Calculated properties

crystal & space group & system & theory & remark & result & measured \\
\hline
Te$_{6}$BrCl$_{2}$ & Cm & - & HSE06+D3 & - & magnetic moment 0.00 μB/atom & - \\
intermetallic La$_{2}$MgCu$_{2}$ & P4/mbm & - & r²SCAN & - & computed band gap 0.00 eV & - \\
CsBaICl$_{2}$ & Pnma & - & PBE & - & formation energy -2.16 eV/atom & - \\
rubidium actinium sulfide (RbAcS$_{2}$) & R-3m & - & G0W0 with the Bethe-Salpeter equation (from r2SCAN) & estimated for the indirect exciton, with the direct one at 4.15 eV & computed optical gap by G0W0 and the Bethe-Salpeter equation 4.01 eV & - \\
scandium nickel phosphide (ScNiP) & Pnma & - & r²SCAN & - & shear modulus 97 GPa; Young's modulus 242 GPa & - \\
lanthanum rhodium boride (LaRh$_{3}$B$_{2}$) & P6/mmm & - & PBEsol & - & volume 13.3 Å³/atom & volume 13.63 Å³/atom (diffraction) \\
D019 GdAl$_{3}$ & - & - & r²SCAN & - & shear modulus 46.8 GPa; Young's modulus 115 GPa & - \\
Ni$_{3}$Fe$_{2}$Te$_{2}$O$_{12}$ & R3 & - & r²SCAN & - & magnetic moment 0.42 μB/atom & - \\
BiMnO$_{2}$(OH) & Cc & - & BEEF-vdW & - & formation energy -1.22 eV/atom & - \\
Hf$_{3}$O$_{4}$F$_{4}$ & Cmmm & - & PBE0 & - & computed band gap 6.77 eV & - \\
Mg2CrRuO6 & R3 & transition: Curie & r2SCAN+U fit to orders, Monte Carlo & - & Curie temperature by the fit to orders 192 K & - \\
half-Heusler LiMgBi & - & - & PBE & - & density 5.04 g/cm³; energy above competing phases 144 meV/atom; cohesive energy 2.16 eV/atom; states at Fermi level 0.00 per eV per atom & - \\
intermetallic Sc$_{2}$NiGa$_{8}$ & P4/mmm & - & r²SCAN & - & shear modulus 45.2 GPa; Young's modulus 117 GPa & - \\
BeSiO3 & Cmme & - & r²SCAN & - & magnetic moment 0.00 μB/atom & - \\
perovskite KUO$_{3}$ & - & - & r2SCAN+U & - & computed band gap 2.45 eV & - \\
LiGd2MoO6 & C2/m & - & r²SCAN & - & largest atomic moment 6.85 μB; magnetisation 0.00 T; lead of parallel spins over the best other order -3 meV per magnetic atom & - \\